Crystal	Space group	observed	Functional	Result
Li₄PdSbO₆	C2	-	DFT (r2SCAN)	Weiss constant θ -15 K
C₄H₁₀Hg₂O₆P₂	P2₁/c	-	r2SCAN+rVV10	calculated minimum direct band gap 3.86 eV; calculated Eg (with SOC) 3.70 eV
Gd2S3-type yttrium oxide	-	Y2O3 (Ia-3): shear modulus = 66.3 GPa (single crystal, 295 K, Brillouin spectroscopy), Young's modulus = 176.2 GPa (polycrystal, 99.99% dense, ultrasonic pulse-echo), Poisson's ratio = 0.298 (293 K), bulk modulus = 148.9 GPa (polycrystal, 99.7% dense, ultrasonic); Y2O3 (bcc, Ia-3): density = 5.03 g/cm³	DFT (r2SCAN)	shear modulus μ 74.4 GPa; Young's modulus (Y) 193 GPa; Poisson's ratio (μ) 0.29; calculated density 5.86 g/cm^3; inverse volume compressibility 153 GPa; elastic anisotropy index Aᵁ 0.42
NiPaIrO6	P42nm	-	r2SCAN+U shifted to the HSE06 gap	ordinary-ray index of refraction at a wavelength of 589 nm 3.03; refractive index along the c axis at 589 nm 3.05
YCr(BO₃)₂	R3̄	-	r2SCAN+U	electron density-of-states effective mass 3.6 m0; effective density of states at the conduction band edge at 300 K 1.7e+20 cm⁻³; separation between the lowest conduction band and the next one of the same spin 0.37 eV; energy separation to the opposite-spin conduction band minimum 0.90 eV; mh 2.8 m0; hole density-of-states effective mass 4.4 m0
Na3Nd2PmTe6	C2/m	-	r2SCAN+rVV10 shifted to the HSE06 gap	refractive index n for 589 nm light polarised normal to (001) 2.83; real part of the refractive index for E ∥ a at 589 nm 3.16; index of refraction for b-polarized light (589 nm) 3.16
Hf₃TaSb	C2/m	-	DFT (r2SCAN)	DOS(EF) 0.76 per eV per atom
CsNpTeSe	R3m	-	r2SCAN+rVV10	average Bader volume of Cs 39.5 Å³; average Bader volume of Np 23.4 Å³; average Bader volume of Te 46.5 Å³; average Bader volume of Se 40.0 Å³
TiIrPdGa	I4̄m2	-	DFT (r2SCAN)	shear modulus μ 82.8 GPa; Young's modulus (Y) 220 GPa; Poisson's ratio (μ) 0.33; calculated density 11.9 g/cm^3; inverse volume compressibility 214 GPa; elastic anisotropy index Aᵁ 0.99
MgVSi2O6	C2/c	-	r2SCAN+U	mean Bader charge on magnesium atoms 1.77 e; mean Bader charge on vanadium atoms 1.56 e; mean Bader charge on silicon atoms 3.33 e; mean Bader charge on oxygen atoms -1.66 e
Tl₆MnBr₈	Fm3̄m	-	r2SCAN+U+rVV10	Vzz at the Tl nucleus 6.93 ×10²¹ V/m²; EFG asymmetry (Tl) 0.44; Vzz at the Mn nucleus 0.00 ×10²¹ V/m²
CsAcS₂	R3̄m	-	r2SCAN+rVV10 shifted to the HSE06 gap	refractive index n (λ → ∞) 2.07; optical dielectric constant 4.27; optical constant n at 589 nm 2.15; long-wavelength Δn 0.064; Δn at 589 nm 0.078; Abbe number 18
Cu₃NiF₆	P1̄	-	r2SCAN+U	shear modulus μ 13.1 GPa; Young's modulus (Y) 35.5 GPa; Poisson's ratio (μ) 0.36; calculated density 4.44 g/cm^3; inverse volume compressibility 22.9 GPa; elastic anisotropy index Aᵁ 4.9
Ti₂CoB₂	Cmmm	-	DFT (r2SCAN)	volume dependence of the magnetic moment, ∂ln m/∂ln V 1.86; inverse volume compressibility 207 GPa
CrSnSe₂	P1	-	r2SCAN shifted to the HSE06 gap	calculated excess of the optical onset over the energy gap 0.25 eV; direct-transition absorption onset at α = 10 × 10⁴ cm⁻¹ 1.85 eV; optical absorption coefficient for vertical transitions at a wavelength of 589 nm 15 per μm; ideal solar cell efficiency for a 0.5 μm thick absorber with direct absorption only 25.8 %
Rh4PdPt5	P4/mmm	-	DFT (r2SCAN)	absorptive part of the interband relative permittivity at 3 eV 13; absorptive part of the interband relative permittivity at 5 eV 4.3